Computed values

[SCAN] B2 NbRu [Pm-3m]: atomic volume = 16 Å3/atom [experimental value: volume = 16.14 Å³/atom (diffraction)]
[PBE] Sn3Sb4 [P63/m]: atomic volume = 40 Å3/atom
[PBEsol] InAl2 [P-3m1]: atomic volume = 20 Å3/atom
[MACE-MPA-0 (machine-learned potential)] Cu4GeP10 [No. 160]: atomic volume = 17 Å3/atom
[MACE-MPA-0+D3(BJ) (machine-learned potential)] SC16 GaAs [No. 205], biaxial ε_∥ = +1.5%, (111) plane: atomic volume = 22 Å3/atom [experimental value: unstrained GaAs (F-43m): volume = 22.59 Å³/atom (diffraction)]
[PBE] rhombohedral BaTiO3: atomic volume = 13 Å3/atom [experimental value: volume = 12.84 Å³/atom (diffraction)]
[r2SCAN+D3(BJ)] ordered Mg2Si0.5Ge0.5 [No. 123], uniaxially strained by +1.5% along [100]: atomic volume = 21 Å3/atom
[PBEsol] MnFePtNi [No. 99]: atomic volume = 13 Å3/atom
[r2SCAN] LaPd5 [No. 191], biaxial ε_∥ = +1.5%, (0001) plane: atomic volume = 19 Å3/atom [experimental value: unstrained LaPd5 (P6/mmm): volume = 17.97 Å³/atom (diffraction)]
[RPBE] Ta2Se5 [No. 12] (remark: doubtful: it relaxed to a cell whose proportions differ from the given one's by over 8%): atomic volume = 38 Å3/atom
[SevenNet-0+D3(BJ) (machine-learned potential)] YSc3O6 [No. 146], uniaxially strained by +1.6% along [0001]: atomic volume = 13 Å3/atom
[rigid-ion Morse (force field)] NiO [R-3m]: atomic volume = 9 Å3/atom [experimental value: NiO (Fm-3m): volume = 9.11 Å³/atom (diffraction)]
[PBE] Sn3STe2 [No. 164], uniaxially strained by -2% along [0001]: atomic volume = 30 Å3/atom
[PET-OMat-S (machine-learned potential)] VPdNi [No. 44]: atomic volume = 13 Å3/atom
[RPBE+D3] ε-InSe, biaxial ε_∥ = -1.6%, (0001) plane: atomic volume = 30 Å3/atom
[PBE] AgAu4Sn [P-6m2]: atomic volume = 19 Å3/atom
[MACE-MPA-0 (machine-learned potential)] HgCl2 [No. 122]: atomic volume = 36 Å3/atom [experimental value: HgCl2 (Pnma): volume = 27.37 Å³/atom (diffraction)]
[BLYP] TiSiC2 [No. 160]: atomic volume = 12 Å3/atom
[PET-OMat-S+D3(BJ) (machine-learned potential)] ordered SrZr0.5Ti0.5O3 [No. 123], P4/mmm site ordering, fraction of unlike pairs = 67%: atomic volume = 13 Å3/atom
[SevenNet-l3i5 (machine-learned potential)] BaSrHf2O6 [I-42m]: atomic volume = 14 Å3/atom
[SevenNet-l3i5 (machine-learned potential)] CuSbOSe [No. 160]: atomic volume = 19 Å3/atom
[PET-MAD-S 1.6 (machine-learned potential)] ordered Sc0.6Al0.4N [No. 12]: atomic volume = 10 Å3/atom
[PBE] LaIrSi3 [No. 107]: atomic volume = 18 Å3/atom [experimental value: volume = 18.04 Å³/atom (diffraction)]
[PBE] In2Al2SbPAs2 [P1], P1 order with 67% unlike pairs: atomic volume = 27 Å3/atom
[PBE] ordered InSe0.5S0.5 [No. 31]: atomic volume = 27 Å3/atom
[r2SCAN] ordered BaZr0.5Ti0.5O3 [No. 123], uniaxially strained by +3% along [001]: atomic volume = 14 Å3/atom
[PBE] AlB2-type NbB2 [P6/mmm]: atomic volume = 9 Å3/atom
[PET-MAD-S 1.6 (machine-learned potential)] AuBeSb [No. 186]: atomic volume = 20 Å3/atom
[PET-OMAD-S (machine-learned potential)] WTiO4 [No. 65], under an applied pressure of 4 GPa: atomic volume = 11 Å3/atom
[PET-OMat-S (machine-learned potential)] NbCrSi [No. 189], uniaxially strained by +1.6% along [11-20]: atomic volume = 14 Å3/atom
[PBE] ordered Cd0.5Zn0.5Sc2O4 [No. 216]: atomic volume = 13 Å3/atom
[PET-OMat-S (machine-learned potential)] ordered Zr0.8Ti0.2N [No. 12]: atomic volume = 12 Å3/atom